Calculated properties

Calculations on rhombohedral Sc₂In₂S in R3̄m (-1.5% uniaxial strain along [11-20]) with r²SCAN yield a lattice constant a of 3.527 Å, a lattice parameter c of 31.53 Å, a theoretical density of 5.207 g/cm3, an average nearest-neighbor distance of 2.643 Å, a minimum first-shell distance around Sc of 2.523 Å and a longest Sc–neighbour distance in the first coordination sphere of 2.532 Å.
Calculations on orthorhombic ordered Mg₀.₆Zn₀.₄O in Immm (at 4 GPa) with r²SCAN yield a lattice constant a of 2.974 Å, a b lattice parameter of 4.195 Å, a lattice parameter c of 14.84 Å, a theoretical density of 5.087 g/cm3, an average nearest-neighbor distance of 2.083 Å and a minimum first-shell distance around Zn of 2.098 Å.
With r²SCAN, we obtain for orthorhombic GaAlPSb in Pmm2 (+2% biaxial strain in the (010) plane) a lattice constant a of 4.062 Å, a b lattice parameter of 4.186 Å, a lattice parameter c of 5.936 Å, a theoretical density of 4.103 g/cm3, an average nearest-neighbor distance of 2.487 Å and a minimum first-shell distance around Al of 2.428 Å.
With r²SCAN, we obtain for rhombohedral La₄Mg₃Ga in R3̄m a lattice constant a of 5.536 Å, a lattice parameter c of 27.19 Å, a theoretical density of 4.820 g/cm3, an average nearest-neighbor distance of 3.311 Å, a minimum first-shell distance around Ga of 3.248 Å and a longest Ga–neighbour distance in the first coordination sphere of 3.348 Å.
With r2SCAN+rVV10, we obtain for hexagonal SnMgSe₂ in P6₃mc a lattice constant a of 4.115 Å, a lattice parameter c of 15.35 Å, a theoretical density of 4.439 g/cm3, an average nearest-neighbor distance of 2.632 Å, a minimum first-shell distance around Mg of 2.539 Å and a longest Mg–neighbour distance in the first coordination sphere of 2.640 Å.
Calculations on In5Ga2As3Sb4 in R3m with r²SCAN yield a lattice constant a of 4.418 Å, a lattice parameter c of 75.97 Å, a theoretical density of 5.529 g/cm3 and an average nearest-neighbor distance of 2.660 Å.
Calculations on HfFe5 in F-43m (at 5 GPa) with r²SCAN yield a lattice constant a of 6.776 Å, a theoretical density of 9.774 g/cm3 and an average nearest-neighbor distance of 2.527 Å.
Calculations on monoclinic GePbCSn in Cc (at 5 GPa) with r²SCAN yield a lattice constant a of 7.971 Å, a b lattice parameter of 7.971 Å, a lattice parameter c of 6.797 Å, a theoretical density of 7.876 g/cm3, an average nearest-neighbor distance of 2.312 Å and an average nearest-neighbor distance at the 2-coordinate Pb site of 2.304 Å.
With r²SCAN, we obtain for Mg2CdHg4Te7 in R3m a lattice constant a of 4.634 Å, a lattice parameter c of 78.99 Å, a theoretical density of 6.297 g/cm3 and an average nearest-neighbor distance of 2.825 Å.
With r²SCAN, we obtain for cubic Ca₂Sn in Fm3̄m a lattice constant a of 7.553 Å, a theoretical density of 3.066 g/cm3, an average nearest-neighbor distance of 3.270 Å, a minimum first-shell distance around Ca of 3.270 Å and a longest Ca–neighbour distance in the first coordination sphere of 3.270 Å. In the lab, Ca2Sn (Pnma) shows a density of 3.47 g/cm³ (single crystal, 273 K).
With PBEsol, we obtain for rhombohedral ordered Mg₀.₇₅Zn₀.₂₅Se in R3̄m a lattice constant a of 3.822 Å, a lattice parameter c of 37.45 Å, a theoretical density of 4.775 g/cm3 and an average nearest-neighbor distance of 2.691 Å.
Calculations on orthorhombic MgCd₂Se₂Te in Imm2 with PBEsol yield a lattice constant a of 4.375 Å, a b lattice parameter of 13.11 Å, a lattice parameter c of 6.174 Å, a theoretical density of 5.015 g/cm3, an average nearest-neighbor distance of 2.625 Å and a mean interatomic distance between selenium and its 4 nearest neighbouring atoms of 2.627 Å.
Calculations on triclinic CoSnCl₅F in P1 (at 2 GPa) with HSE06 yield a lattice constant a of 5.910 Å, a b lattice parameter of 5.936 Å, a lattice parameter c of 6.326 Å, a theoretical density of 3.730 g/cm3, an average nearest-neighbor distance of 2.286 Å and a minimum first-shell distance around Co of 2.089 Å.
With r²SCAN, we obtain for tetragonal ordered Sn₀.₁₂₅Si₀.₈₇₅ in I4̄2m (at 4 GPa) a lattice constant a of 5.500 Å, a lattice parameter c of 10.98 Å, a theoretical density of 3.153 g/cm3, an average nearest-neighbor distance of 2.349 Å, a minimum first-shell distance around Sn of 2.528 Å and a longest Sn–neighbour distance in the first coordination sphere of 2.528 Å.
With r²SCAN, we obtain for rhombohedral InAl₃P₂As₂ in R3m (at 4 GPa) a lattice constant a of 3.957 Å, a lattice parameter c of 38.78 Å, a theoretical density of 3.862 g/cm3, an average nearest-neighbor distance of 2.379 Å, a minimum first-shell distance around In of 2.472 Å and a longest In–neighbour distance in the first coordination sphere of 2.588 Å.
With r²SCAN, we obtain for orthorhombic Ca₂ThS₄ in Cmmm a lattice constant a of 8.029 Å, a b lattice parameter of 11.59 Å, a lattice parameter c of 4.140 Å, a theoretical density of 3.797 g/cm3, an average nearest-neighbor distance of 2.812 Å and a minimum first-shell distance around Th of 2.782 Å.
Calculations on SrGeF in R-3m with r²SCAN yield a lattice constant a of 4.085 Å, a lattice parameter c of 25.96 Å, a theoretical density of 4.760 g/cm3 and an average nearest-neighbor distance of 2.518 Å.
Calculations on tetragonal CaPtGeSi₂ in I4mm with r²SCAN yield a lattice constant a of 4.284 Å, a lattice parameter c of 9.999 Å, a theoretical density of 6.587 g/cm3 and an average nearest-neighbor distance of 2.567 Å.
With HSE06, we obtain for rhombohedral Pb₄CdSTe₄ in R3̄m (+3% uniaxial strain along [1-100]) a lattice constant a of 4.559 Å, a lattice parameter c of 54.15 Å, a theoretical density of 7.740 g/cm3, an average nearest-neighbor distance of 3.078 Å, a minimum first-shell distance around S of 2.994 Å and a longest S–neighbour distance in the first coordination sphere of 3.146 Å.
Calculations on hexagonal-diamond Ge with r²SCAN yield a lattice constant a of 3.995 Å, a lattice parameter c of 6.597 Å, a theoretical density of 5.290 g/cm3, an average nearest-neighbor distance of 2.451 Å, a minimum first-shell distance around Ge of 2.451 Å and a longest Ge–neighbour distance in the first coordination sphere of 2.468 Å. Experiment gives Ge (P63/mmc) a = 3.986, c = 6.577 Å (nanostructure, synchrotron X-ray diffraction). Experiment gives Ge (diamond, Fd-3m) a density of 5.35 g/cm³ (293 K).
With r²SCAN, we obtain for pyrite-type PbO₂ a lattice constant a of 5.367 Å, a theoretical density of 10.28 g/cm3, an average nearest-neighbor distance of 2.191 Å and a mean interatomic distance between lead and its 6 nearest neighbouring atoms of 2.191 Å. Experiment gives PbO2 (P42/mnm) a density of 9640 kg/m³ (298 K).
With r²SCAN, we obtain for tetragonal Ge₂SiC in P4̄m2 (+0.75% uniaxial strain along [110]) a lattice constant a of 3.580 Å, a lattice parameter c of 5.138 Å, a theoretical density of 4.675 g/cm3, an average nearest-neighbor distance of 2.152 Å, a minimum first-shell distance around C of 2.095 Å and a longest C–neighbour distance in the first coordination sphere of 2.095 Å.
With r²SCAN, we obtain for tetragonal Ta₄CN in I4̄m2 a lattice constant a of 4.425 Å, a lattice parameter c of 8.319 Å, a theoretical density of 15.29 g/cm3 and an average nearest-neighbor distance of 2.111 Å.
With r2SCAN+D3(BJ), we obtain for monoclinic MgPb₂I₆ in C2/m a lattice constant a of 16.25 Å, a b lattice parameter of 4.404 Å, a lattice parameter c of 10.52 Å, a theoretical density of 5.447 g/cm3, an average nearest-neighbor distance of 3.067 Å and a conventional unit-cell parameter β of 103.5 °.